We ran PBEsol on the CuPt-ordered Ga0.5Al0.5As(11-20) surface (film thickness 18.0 Å) and found that its electron affinity is 4.3 eV.
When ordered Hf0.5Zr0.25Ti0.25S2 (space group P2/m, monoclinic) is calculated with PBE+D3(BJ), the formation energy is -1.6 eV per atom.
When Ag3Mg (space group Imm2, orthorhombic) is calculated with PBE, the mean Ag–neighbor distance (12 nearest neighbors) is 2.952 Å.
We ran optB88-vdW on La substituting for Zr in ordered Hf0.5Zr0.25Ti0.25O2 (space group I-42m, tetragonal) (substituted fraction x = 1/4) and found that its computed largest gap near EF is 3.235 eV and its computed HOMO-LUMO gap is 0.000 eV.
We ran PBEsol on the (111) surface of SrBi3 (space group Pm-3m) (5.8 Å film) and found that its E_surf is 0.5 J m⁻².
When IrRh2Al3 (space group P-3m1) is calculated with MACE-MPA-0 (machine-learned potential), the formation energy is -1.1 eV per atom.
We ran PBEsol on the MnCdSeTe(11-20) surface (space group R3m, rhombohedral) (film thickness 6.5 Å) (remark: not the ground state) and found that its electron affinity is 4.5 eV.
When the ordered Sn0.25Si0.75(11-20) surface (space group R3m, rhombohedral) (8.1 Å slab, dangling bonds saturated with H) is calculated with r2SCAN, the electron affinity is 3.4 eV.
We ran PBE on the (11-20) surface of InAlN2 (space group P3m1) (10.0 Å film) and found that its electron affinity is 4.3 eV.
When the CuNi(11-20) surface (space group P-6m2, hexagonal) (film thickness 3.7 Å) is calculated with PBE, the work function Φ is 4.5 eV.
When the (010) surface of CuBiTeSe (space group Pmc21) (13.1 Å film) is calculated with PW91, the valence band maximum below the vacuum level is 4.7 eV.
We ran PBEsol on ordered In0.25Al0.75As0.75Sb0.25 (space group Cm, monoclinic) and found that its formation energy is -0.3 eV per atom.
When a 2D slab of VF4 is calculated with LDA, the out-of-plane distance between the outermost atoms is 3.142 Å.
We ran LDA on neutral As on the In site in luzonite-type In0.25Ga0.75As (supercell of 32 atoms) and found that its computed HOMO-LUMO gap is 0.000 eV.
We ran MACE-MPA-0 (machine-learned potential) on the MnLiAs(100) surface (space group P4/nmm, tetragonal) (film thickness 5.7 Å) (remark: not the ground state) and found that its E_surf is 0.6 J m⁻².
We ran r2SCAN on zinc blende AgBr and found that its volume is 30 Å³ per atom. Experiment gives AgBr (Fm-3m) a volume of 24.07 Å³/atom (diffraction).
We ran PET-OMAD-S (machine-learned potential) on Ge substituting for B in AlBAs2 (space group R3m, rhombohedral) (substituted fraction x = 1/7) and found that its ΔE_sub is -0.6 eV.
We ran PBEsol on Co substituting for Fe in FeSb2 (space group I4/mcm, tetragonal) (substituted fraction x = 1/8) and found that its D(E) averaged from about 0.4 eV below to about 0.4 eV above EF is 0.843 states/eV per atom, its spin polarization around the Fermi energy is -1.64 %, its total spin moment ms of the cell is 1.106 Bohr magnetons and its highest spin magnetic moment among all atomic sites is 1.414 Bohr magnetons.
When ordered La5Sn3I0.5Cl0.5 (space group P-31m, trigonal) is calculated with MACE-MPA-0 (machine-learned potential), the polycrystalline transverse sound velocity is 1.998 km/s and the Debye temperature ΘD from the average sound velocity is 208.0 K.
We ran r2SCAN on a neutral O monovacancy (site 3 of 4) in ordered Si0.75Ge0.25O2 (space group C2, monoclinic) (supercell of 48 atoms) and found that its computed largest gap near EF is 5.031 eV and its computed HOMO-LUMO gap is 5.031 eV.
When ordered Al0.5In0.5P (space group P-4m2, tetragonal) is calculated with PBE+D4, the volume is 23 Å³ per atom.
We ran r2SCAN on a neutral Te monovacancy (3-fold site) in CdGdCsTe3 (space group Cmcm, orthorhombic) (supercell of 36 atoms) and found that its total spin moment ms of the cell is 42 Bohr magnetons and its highest spin magnetic moment among all atomic sites is 7.022 Bohr magnetons.
When CuAgNi4Sb2 (space group P4/mmm, tetragonal) is calculated with PBEsol, the a is 4.169 Å, the cell parameter along the c axis is 6.245 Å, the crystallographic density Dx is 9.941 g/cm3, the average nearest-neighbor distance is 2.573 Å and the mean Sb–neighbor distance (8 nearest neighbors) is 2.606 Å.
When Ag3Li (space group P63/mmc, hexagonal) is calculated with PBEsol, the volume is 16 Å³ per atom.